First-principles data

According to GGA-PBE, sulphur (P4/mmm) has an average volume per atom of 17.2 Å³ per atom. As measured, S (Fddd) has a volume of 25.52 Å³/atom (diffraction).
At the PET-OMat-S+D3(BJ) (machine-learned potential) level, germanium(IV) nitride (I-43d) shows an average volume per atom of 11.4 Å³ per atom.
According to PET-OMAD-S (machine-learned potential), rock salt lead(II) telluride (Fm-3m) has an average volume per atom of 33.4 Å³ per atom. In the lab, it shows a volume of 33.36 Å³/atom (120 K, diffraction).
At the PBE+D3(BJ) level, tolbachite (CuCl2) (C2/m) shows an average volume per atom of 21.5 Å³ per atom. As measured, CuCl2 (C2/m) has a volume of 21.92 Å³/atom (diffraction).
At the PET-MAD-S 1.6 (machine-learned potential) level, AlAs3In4Sb2 (Cm) shows an average volume per atom of 29.6 Å³ per atom.
At the MACE-MPA-0 (machine-learned potential) level, AlIn3GaP3As2 (Pm) shows an average volume per atom of 25.4 Å³ per atom.
According to SevenNet-l3i5 (machine-learned potential), CoPtNi (P3m1) has an average volume per atom of 13.0 Å³ per atom.
At the GGA-PBEsol level, α-quartz SiO2 (P3221) shows an average volume per atom of 12.9 Å³ per atom. Experimentally, it has a volume of 12.57 Å³/atom (diffraction).
According to MACE-MPA-0 (machine-learned potential), Li4O4Sn (P-1) has an average volume per atom of 11.5 Å³ per atom.
According to MACE-MPA-0 (machine-learned potential), MgCd2Te3 (P3m1) has an average volume per atom of 36.1 Å³ per atom.
According to MACE-MPA-0+D3(BJ) (machine-learned potential), InGaAl6As8 (P1) has an average volume per atom of 23.4 Å³ per atom.
At the MACE-MPA-0 (machine-learned potential) level, Cu3Ni (Pm-3m) shows an average volume per atom of 11.7 Å³ per atom.
According to GGA-PBEsol, K5NaAu2O2 (I4/mmm) has an average volume per atom of 26.4 Å³ per atom.
At the GGA-PBEsol level, Co6Ir (C2/m) shows an average volume per atom of 11.0 Å³ per atom.
According to GGA-PBEsol, Fe2Ni9Pt (Cmmm) has an average volume per atom of 11.0 Å³ per atom.
According to r²SCAN, N8Nb4Ta3V (Cm) has an average volume per atom of 10.6 Å³ per atom.
According to DFT-LDA, rock salt scandium mononitride has an average volume per atom of 10.8 Å³ per atom. When ScN (Fm-3m) is measured, the volume is 11.39 Å³/atom (diffraction).
At the PW91 level, zinc blende aluminum arsenide (F-43m) shows an average volume per atom of 23.5 Å³ per atom. As measured, AlAs (F-43m) has a volume of 22.67 Å³/atom (diffraction).
According to r²SCAN, Si4TiZr (Pm) has an average volume per atom of 15.5 Å³ per atom.
According to PET-OMat-S+D3(BJ) (machine-learned potential), BaClSb (Cc) has an average volume per atom of 36.7 Å³ per atom.
At the GGA-PBE level, GeC3 (P-4m2) shows an average volume per atom of 8.8 Å³ per atom.
At the PET-OMat-S (machine-learned potential) level, HfTiO4 (I-4m2) shows an average volume per atom of 12.9 Å³ per atom.
At the r²SCAN level, GeNiPtSi (P21/m) shows an average volume per atom of 14.3 Å³ per atom.
According to GGA-PBE, Ba2H3NO6 (P-62m) has an average volume per atom of 13.9 Å³ per atom. Measurements on Ba2H3NO6 (P-62m) find a volume of 13.09 Å³/atom (150 K, diffraction).
According to rigid-ion Morse (force field), Mg3O4Zn (P-43m) has an average volume per atom of 12.0 Å³ per atom.
At the GGA-PBE level, CSi5 (P3m1) shows an average volume per atom of 17.0 Å³ per atom.
At the GGA-PBEsol level, C54 TiSi2 (Fddd) shows an average volume per atom of 13.8 Å³ per atom. Measurements on TiSi2 (Fddd) find a volume of 14.14 Å³/atom (diffraction).
According to PBE+D3(BJ), In2SeS (P63mc) has an average volume per atom of 27.9 Å³ per atom.
According to PBE+D3(BJ), InSbSeTe2 (R3m) has an average volume per atom of 29.2 Å³ per atom.
At the DFT-LDA level, hexagonal gallium(II) telluride shows an average volume per atom of 29.3 Å³ per atom. Experimentally, GaTe (C2/m) has a volume of 29.94 Å³/atom (diffraction).
According to PBE+D4, BrCs2I (P4/mmm) has an average volume per atom of 45.3 Å³ per atom.
According to DFT-LDA, AgPd3 (Pm-3m) has an average volume per atom of 14.6 Å³ per atom.